Calculated properties

As measured, unstrained ZrBaO3 (cubic perovskite, Pm-3m) has a smallest direct gap of 4.89 eV (UV-visible transmittance). cubic ZrBaO3 (space group Pm-3m) (+2% [111] uniaxial strain, lateral dimensions fixed) was studied in HSE06@PBE, where its theoretical E_g (direct) equals 5.177 eV. Within DFT-r2SCAN, MnVO3 (space group R3c) is found to have a c-axis length of 13.68 angstrom, a density ρ of 5.014 g/cm3 and an average nearest-neighbor distance ⟨d_NN⟩ of 1.935 angstrom. Within MEAM (force field), delta-Al3Pd2 (space group P-3m1) ((11-20)-plane biaxial strain: -3%) is found to have a volume of 14.4 Å³/atom. Within DFT-PBEsol, ordered Cd0.5Zn0.5O (space group P-4m2) ((001)-plane biaxial strain: +1.2%) is found to have an out-of-plane strain ε_⊥ for the (001) orientation of -1.918 %. Within DFT-PBEsol, MgZnGa4O8 (space group F-43m) is found to have a directional harmonic mean hole mass ⟨1/m_h*⟩⁻¹ of 2.529 m₀. In the lab, MnCaO3 (Pnma) shows a formation enthalpy of -1238 kJ/mol (powder). perovskite MnCaO3 (space group Pnma) was studied in PBE+U, where its E_form equals -2.51 eV per atom. ordered Ba0.5Ca0.5TiO3 (space group Fm-3m) was studied in DFT-PBEsol, where its volume equals 12.0 Å³/atom. Within DFT-PBE, Pb3C2Ge (space group P3m1) is found to have a volume of 23.9 Å³/atom. In the lab, unstrained ZnO (P63mc) shows a band gap of 3.2 eV (300 K). Within B3LYP, wurtzite ZnO (space group P63mc) (+3% biaxial strain in the (0001) plane, other dimensions held) is found to have a theoretical E_gap of 2.77 eV. Within MACE-MPA-0 (machine-learned potential), ZrSiC2 (space group P3m1) is found to have a Hill shear modulus of 28.33 GPa, a Young's modulus (Voigt–Reuss–Hill average) of 79.81 GPa, an elastic stiffness constant C11 of 205.2 GPa, an elastic stiffness constant C12 of 112.5 GPa, an elastic stiffness constant C13 of 109.0 GPa and an elastic stiffness constant C33 of 240.9 GPa. Within PW91, ordered Hf0.5Zr0.5S0.75Se1.25 (space group P3m1) ((0001)-plane biaxial strain: +1%) (remark: doubtful: the gap is so narrow that the bands may be inverted) is found to have a directional harmonic mean hole mass ⟨1/m_h*⟩⁻¹ of 0.261 m₀. CuSn2CdO4 (space group Imm2) was studied in DFT (LDA) (remark: doubtful: it includes the strain energy of another functional's geometry), where its E_form equals -1.07 eV per atom. Within PET-MAD-S 1.6 (machine-learned potential), low quartz (SiO2) is found to have a total energy with respect to the Pna21 structure of -5.23 meV per atom. Within DFT-PBEsol, TaScNO (space group P-6m2) (with the lattice vectors of ScTaCO) is found to have a DOS near E_F (about ±0.2 eV) of 0.659 states/eV per atom. Within DFT-PBE, MgZnO2 (space group R3m) (-2% biaxial strain in the (10-10) plane) is found to have a lowest zone-centre optic mode frequency (negative when imaginary) of 112.3 cm^-1, a ⟨ε_∞⟩ of 3.818 and a polarization-averaged long-wavelength refractive index of 1.954. Experimentally, unstrained Si3N4 (P63/m) has a highest zone-centre phonon of 1047 cm⁻¹ (Raman). beta-Si3N4 (space group P6_3/m) ((0001)-plane biaxial strain: -1.6%) was studied in DFT-PBEsol (remark: without LO-TO splitting), where its highest Γ-point phonon frequency equals 1066 cm^-1. orthorhombic Ti2La2O7 (space group Cmc2_1) ((001)-plane biaxial strain: -1.5%) was studied in rev-vdW-DF2, where its directional harmonic mean hole mass ⟨1/m_h*⟩⁻¹ equals 2.576 m₀, its strain energy equals 4.510 meV per atom and its half-trace of the in-plane stress tensor (compression negative) equals -3.953 GPa. As measured, InN (P63mc) has a band gap of 0.7 eV (approximate). wurtzite InN (space group P63mc) was studied in r2SCAN+rVV10 (remark: doubtful: the gap is so narrow that the bands may be crossed or inverted), where its theoretical E_g (direct) equals 0.064 eV. In2CaSbP (space group P6_3mc) was studied in SevenNet-0 (machine-learned potential), where its lowest zone-centre optic mode frequency (negative when imaginary) equals 20.90 cm^-1. As measured, MnBr2 (CdI2 type, P-3m1) at ambient pressure has an ordered moment of 5 μB (for Mn). Within rev-vdW-DF2, MnBr2 (space group C2/m) (3 GPa) is found to have a largest atomic spin magnetic moment of 4.332 μB. SmSbTe (space group P4/nmm) ((110)-plane biaxial strain: +3%) was studied in DFT-PBE, where its lattice parameter along the a axis equals 4.436 angstrom, its c-axis length equals 9.720 angstrom, its density ρ equals 6.945 g/cm3, its average nearest-neighbor distance ⟨d_NN⟩ equals 3.136 angstrom, its shortest Sm nearest-neighbour distance equals 3.167 angstrom and its distance from Sm to its farthest first-shell neighbor equals 3.562 angstrom. When As (R-3m) is measured, the bulk modulus is 63.1 GPa (298 K). arsenolamprite (As) was studied in PBE+D3(BJ), where its K_0 equals 37 GPa. GeHf3C3Sn (space group R3m) was studied in DFT-PBEsol, where its E_form equals 0.10 eV per atom. Within HSE06@PBE, ordered Cd0.5Zn0.5F2 (space group Cmmm) (3 GPa) is found to have a theoretical E_gap of 5.34 eV. Within DFT-PBEsol, Hf3Sn3N8 (space group R-3m) is found to have a volume of 13.1 Å³/atom. Within DFT-PBEsol, Cu3Mn2 (space group I4/mmm) (-1% strain applied along the [100] axis) is found to have a volume of 12.3 Å³/atom. BiLi2SbS6 (space group R-3) was studied in DFT-PBEsol, where its density ρ equals 4.180 g/cm3, its average nearest-neighbor distance ⟨d_NN⟩ equals 2.486 angstrom, its lattice parameter along the a axis equals 6.433 angstrom, its c-axis length equals 17.86 angstrom and its mean Sb-site bond distance (CN = 6) equals 2.498 angstrom. InGaP2 (space group P3m1) (-1.6% biaxial strain in the (0001) plane) was studied in DFT-PBEsol, where its lattice parameter along the a axis equals 3.922 angstrom, its c-axis length equals 6.644 angstrom, its density ρ equals 4.624 g/cm3, its average nearest-neighbor distance ⟨d_NN⟩ equals 2.391 angstrom, its shortest Ga nearest-neighbour distance equals 2.350 angstrom and its distance from Ga to its farthest first-shell neighbor equals 2.388 angstrom. When SiC (cubic, F-43m) is measured, the smallest direct gap is 6.0 eV (300 K). 6H-SiC (space group P6_3mc) was studied in GFN1-xTB (tight binding), where its theoretical E_g (direct) equals 2.961 eV. ZrAl2BaO6 (space group P2_1/m) was studied in HSE03, where its theoretical E_g (direct) equals 3.923 eV. Within GLLB-SC, HfZr2GeO8 (space group Imm2) is found to have a theoretical E_g (direct) of 4.629 eV. AlIn2YO6 (space group R3) was studied in DFT-PBEsol, where its theoretical E_g (direct) equals 2.468 eV.